{"compound": "W2MoS4Se2", "system": "sheet", "method": "HSE06@PBE", "calculated max. energy gap near EF [eV]": 2.467, "calculated E_gap (HOMO-LUMO) [eV]": 2.467}
{"compound": "YScAl4N6", "space_group": "Pm, No. 6", "method": "GGA-PBE", "volume [A^3/atom]": 11}
{"compound": "HfTi3O8", "space_group": "Immm, No. 71", "system": "neutral Hf on the Ti site (Hf_{Ti}) (site 2 of 2), supercell size: 36 atoms, reference: pure elements", "method": "GGA-PBE", "energy of formation [eV]": -1.0}
{"compound": "NbW3S8", "space_group": "Pmm2, No. 25", "system": "neutral Nb on the W site (Nb_{W}) (site 3 of 3), supercell size: 24 atoms, reference: pure elements", "method": "DFT-LDA", "remark": "doubtful: it includes the strain energy of another functional's geometry", "energy of formation [eV]": -0.8}
{"compound": "titanium(IV) oxide (0 0 1) surface", "space_group": "Pnma, No. 62", "system": "t_film = 9.0 Å", "method": "GGA-PBEsol", "electron affinity (EA) [eV]": 4.0, "measured": "TiO2 (phase not stated): electron affinity 4.2 eV (approximate, solar cell photoanode)"}
{"compound": "CuZnSTe", "space_group": "R3m", "system": "(11-20) surface, 5.7 Å film", "method": "r²SCAN", "density of states N(E) averaged over approximately EF ± 0.2 eV [states/eV per atom]": 0.569}
{"compound": "Pb2SeTe (11-20) surface", "space_group": "R-3m, No. 166", "system": "t_film = 8.9 Å", "method": "GGA-PBE", "electron affinity (EA) [eV]": 3.8}
{"compound": "KLiBi2O6", "space_group": "R3, No. 146", "system": "neutral Li self-interstitial (Li_{i}), periodic cell with 30 atoms", "method": "GGA-PBEsol", "greatest distance moved by any host atom [angstrom]": 0.307}
{"compound": "PbHfS3", "space_group": "Pnma", "method": "GGA-PBE", "volume [A^3/atom]": 25, "measured": "volume 23.40 Å³/atom (diffraction)"}
{"compound": "Ta2RuCo", "space_group": "P4/mmm", "system": "(110) surface, 6.4 Å film", "method": "r²SCAN", "remark": "not the ground state; doubtful: it includes the strain energy of another functional's geometry", "surface energy σ [J/m2]": 2.6}
{"compound": "WMoN2", "space_group": "P-6m2", "system": "neutral W vacancy, 36-atom cell, from the pure elements", "method": "LAK", "remark": "doubtful: it includes the strain energy of another functional's geometry", "energy of formation [eV]": -2.4}
{"compound": "TiSnAs2Te2", "space_group": "Imm2", "method": "PET-OMAD-S (machine-learned potential)", "formation enthalpy [eV/atom]": -0.3}